Simulation summary

Calculations on the P(O) defect (site 3 of 4) in orthorhombic HfSn3O8 (Pmmm, No. 47) (1 out of 16) with revPBE yield a total spin moment per cell of 1 Bohr magnetons and a highest spin moment of any atom of 0.540 Bohr magnetons.
In the lab, GaInO3 (β-Ga2O3 type, C2/m) shows a band gap of 3.3 eV (approximate). Calculations on rhombohedral GaInO3 (R-3, No. 148) with PBE0@PBE yield a calculated direct band gap of 4.271 eV.
Calculations on monoclinic CdMnO2 (Cm, No. 8) with PBE yield an E_form of -1.17 eV atom⁻¹.
Calculations on the V(Cd)^{0} defect (next to 2 S and 2 Se) in triclinic Cd3ZnS2Se2 (P1, No. 1) (supercell size: 32 atoms) with r2SCAN (remark: doubtful: the moment doesn't fit the electron count, so bands are partly filled on this k-mesh) yield a total spin moment per cell of 1.181 Bohr magnetons and a highest spin moment of any atom of 0.191 Bohr magnetons.
With LDA, we obtain for rhombohedral NaLiTaNbO6 (R3, No. 146) (remark: doubtful: it includes the strain energy of another functional's geometry) a mixing energy relative to Li2TaNbO6 and Na2TaNbO6 in the R3 structure of 18.19 meV atom⁻¹.
Calculations on the (010) surface of orthorhombic molybdenum hemicarbide (Mo2C) (Pbcn, No. 60) (6.0 Å thick layer) with PBEsol yield a DOS near E_F (about ±0.2 eV) of 0.785 states/eV per atom.
Calculations on the (11-20) surface of rhombohedral GaAlSb2 (R3m, No. 160) (11.0 Å thick layer) with PBE0@PBE yield an EA of 3.58 eV.
With PBEsol, we obtain for the (11-20) surface of hexagonal TaNbN2 (P-6m2, No. 187) (7.4 Å thick layer) a workfunction of 4.10 eV.
With PBEsol, we obtain for the (110) surface of orthorhombic Ni2SiGe (Pmc21, No. 26) (8.7 Å thick layer) a workfunction of 4.70 eV.
Calculations on the V(O)^{0} defect (next to 1 Al and 2 Sc) in monoclinic ScAl3O6 (Cm, No. 8) (30-atom simulation cell, with respect to the elemental phases) with SCAN (remark: doubtful: it includes the strain energy of another functional's geometry) yield a formation energy E_f of 6.99 eV.
With PBE, we obtain for the W(Mo)^{0} defect (next to 6 S) in monoclinic W2Mo2S7Se (Pm, No. 6) (24-atom simulation cell, with respect to the elemental phases) (remark: doubtful: it includes the strain energy of another functional's geometry) a formation energy E_f of 0.15 eV.
Calculations on the (110) surface of B2 ScAg (7.2 Å thick layer) with PW91 yield a DOS near E_F (about ±0.2 eV) of 1.214 states/eV per atom.
With PBEsol, we obtain for the V(Si)^{0} defect in tetragonal SrAg2Si2 (I4/mmm, No. 139) (25-atom simulation cell, with respect to the elemental phases) a formation energy E_f of 1.68 eV.
Calculations on the (110) surface of zincblende indium monoantimonide (7.0 Å thick layer) with SevenNet-l3i5 (machine-learned potential) yield a surface energy of 0.31 J/m2.
With MACE-MPA-0 (machine-learned potential), we obtain for the (110) surface of cubic Cr2CoAl (F-43m, No. 216) (6.1 Å thick layer) a surface energy of 2.06 J/m2.
With AM05, we obtain for a slab model of the (111) surface of dimagnesium silicide (Mg2Si) (ca. 15 Å thick, outermost magnesium exchanged for beryllium) a calculated band-gap energy of 0.21 eV.
Calculations on the Zr(Hf) defect in trigonal HfTaNbC3 (P-3m1, No. 164) (1 out of 6) with SCAN yield a DOS near E_F (about ±0.4 eV) of 0.258 states/eV per atom.
Calculations on monoclinic HfSnS2Se2 (P2/m, No. 10) with PBE+D3(BJ) yield a length of lattice vector a of 5.898 angstrom, a lattice parameter b of 3.711 angstrom, a unit-cell edge length c of 6.461 angstrom, a calculated density of 6.099 g/cm^3, a mean distance to the closest neighbouring atom of 2.605 angstrom and a lattice angle β of the conventional cell of 91.57 degrees.
In the lab, SiO2 (amorphous) shows an electron affinity of 0.9 eV (300 K, approximate). Calculations on the (0001) surface of α-quartz silicon(IV) oxide (P3221, No. 154) (11.0 Å thick layer) with r2SCAN yield an EA of 4.63 eV.
With PBE, we obtain for the (10-10) surface of FePd (R-3m) (3.9 Å film) a surface energy of 1.60 J/m2.
With PET-OMat-S (machine-learned potential), we obtain for the (110) surface of cubic HfCoSi (F-43m, No. 216) (10.2 Å thick layer) a surface energy of 1.59 J/m2.
Experimentally, Si (Fd-3m) has a band gap of 1.1 eV (bulk). Calculations on c-elemental silicon with HSE06 yield a calculated band-gap energy of 1.31 eV.
Experimentally, Al2O3 (phase not stated) has a mean surface energy of 0.9 J/m². With PBEsol, we obtain for the (110) surface of θ-aluminium oxide (11.4 Å thick layer) (remark: doubtful: it includes the strain energy of another functional's geometry) a surface energy of 2.36 J/m2.
Calculations on the F(N) defect (site 3 of 3) in rhombohedral Zr6CN3 (R3, No. 146) (1 out of 9) with PBE yield a substitution energy E_sub of -0.41 eV.
Calculations on the (001) surface of rutile-type vanadium difluoride (8.2 Å thick layer) with LDA+U yield a highest spin moment of any atom of 2.650 Bohr magnetons.
In the lab, PbTe (Fm-3m) shows an electron affinity of 4.6 eV (photoemission). With PBE+SOC, we obtain for the (001) surface of B1 lead monotelluride (9.8 Å thick layer) an EA of 4.36 eV.
Calculations on the Ge(In) defect in a sheet of indium(II) sulfide (InS) (x_Ge = 5.56%) with PBEsol (remark: doubtful) yield a workfunction of 4.58 eV.
Calculations on an atomically thin sheet of trigonal Ga2SeS (P-3m1, No. 164) (2 ML) with PBE+D3(BJ) yield an EA of 3.81 eV.
Calculations on the (001) surface of AuBe (P213) (4.7 Å film) with PET-MAD-S 1.6 (machine-learned potential) yield a surface energy of 1.11 J/m2.
With PBE, we obtain for a neutral N-on-Zn antisite in Mg3ZnN (R-3m) (40-atom cell, from the pure elements) (remark: doubtful) a formation energy E_f of 0.02 eV.
Calculations on an atomically thin sheet of monoclinic W2MoS5Se (Cm, No. 8) (2 ML) with rev-vdW-DF2 yield a calculated band-gap energy of 1.22 eV.
With LDA, we obtain for monoclinic RuCoSi2 (P21, No. 4) a DOS near E_F (about ±0.2 eV) of 0.796 states/eV per atom and a highest spin moment of any atom of 0.000 Bohr magnetons.